Calculated properties

When CsCdAuS2 (Cmme) is measured, a = 6.583, b = 14.055, c = 6.037 Å (diffraction, on the paper's own axes). We ran PBE0 on CsCdAuS2 (space group Cmme) and found that its a-axis length is 6.767 Å, its b-axis length is 14.192 Å and its lattice parameter c is 6.151 Å. In experiments on SmRh2 (Fd-3m), the saturation moment per atom is 0.11 μB (polycrystal, 2 K, vibrating sample magnetometry at 5 T). When C15 SmRh2 is calculated with DFT-PBE (remark: 4f moments left out), the net magnetic moment μ is 0.00 μB per atom. Measurements on EuTe (phase not stated) find a zone-centre LO phonon of 145 cm⁻¹ (1.8 K, resonant Raman scattering). We ran PBE+D3 on rock-salt europium telluride (space group Fm-3m) (remark: the same as its TO mode, since it is a metal in this method) and found that its LO(Γ) frequency is 122 cm^-1. In experiments on YRh (Pm-3m), the formation enthalpy is -152 kJ/mol. When B2 YRh is calculated with HSE06+D3, the formation energy is -1.07 eV per atom. Measurements on S (α, orthorhombic, Fddd) find a Debye temperature of 527 K (298 K). When rhombohedral sulfur (space group R-3) is calculated with BEEF-vdW, the longitudinal sound speed is 2.28 km s⁻¹, the transverse sound speed c_T is 1.27 km s⁻¹ and the T_D is 133 K. Measurements on Na2S (Fm-3m) find a C11 of 81.4 GPa (antifluorite) and a C12 of 33.4 GPa (antifluorite). We ran revPBE+D3 on antifluorite Na2S (space group Fm-3m) and found that its shear modulus (isotropic average) is 18.7 GPa, its E (polycrystalline average) is 46.8 GPa, its isotropic Poisson's ratio is 0.254, its stiffness matrix element C11 is 56.2 GPa, its stiffness matrix element C12 is 19.5 GPa and its stiffness matrix element C13 is 19.5 GPa. When KAl3(SO4)2(OH)6 (R-3m) is measured, the volume is 9.42 Å³/atom (diffraction). We ran RPBE on alunite (KAl3(SO4)2(OH)6) and found that its cell volume per atom is 10.7 Å3/atom. In the lab, TiH2 (Fm-3m) shows a volume of 7.25 Å³/atom (diffraction). When δ-TiH2 (space group Fm-3m) is calculated with r2SCAN+D3, the cell volume per atom is 7.0 Å3/atom.